Calculated properties

r2SCAN meta-GGA gives LiSbSe2 (space group Fd-3m) a volume of 23.2 Å³ per atom.
r2SCAN meta-GGA gives Sm₂O₂Se (space group P3̄m1) a volume of 18.7 Å³ per atom. Experiment gives it a volume of 18.36 Å³/atom (diffraction).
DFT (PBEsol) gives Li2HgBr4 (space group I-42m) a volume of 28.4 Å³ per atom.
r2SCAN meta-GGA gives TiNb₂ON₄ (space group Cmc2₁) a volume of 12.4 Å³ per atom.
DFT (PBEsol) gives SrMgBiH (space group P-3m1) a volume of 24.7 Å³ per atom.
DFT (PBEsol) predicts that La₂Mg (space group I4/mmm) has a volume of 31.3 Å³ per atom.
r2SCAN+rVV10 gives RbKPtP₂ (space group Cmcm) a volume of 26.5 Å³ per atom.
r2SCAN meta-GGA gives RaPdPtO₄ (space group Pnma) a volume of 16.1 Å³ per atom.